Calculations on beta-SrBr2 (Fm-3m) with PBEsol ΔSCF, scaled to measurement yield an energy of the first 4f→5d absorption band of Ce³⁺ of 3.63 eV and a 5d-to-4f radiative transition energy of trivalent cerium of 3.51 eV.
Calculations on SrIBr (Pnma) with PBEsol ΔSCF, scaled to measurement yield an energy of the first 4f→5d absorption band of Ce³⁺ of 4.04 eV and a 5d-to-4f radiative transition energy of trivalent cerium of 3.45 eV.
With PBEsol ΔSCF, scaled to measurement, we obtain for monoclinic Sr3H2(BH4)2F2 (C2/m) (site: Sr1) an energy of the first 4f→5d absorption band of Ce³⁺ of 1.81 eV and a 5d-to-4f radiative transition energy of trivalent cerium of 1.39 eV.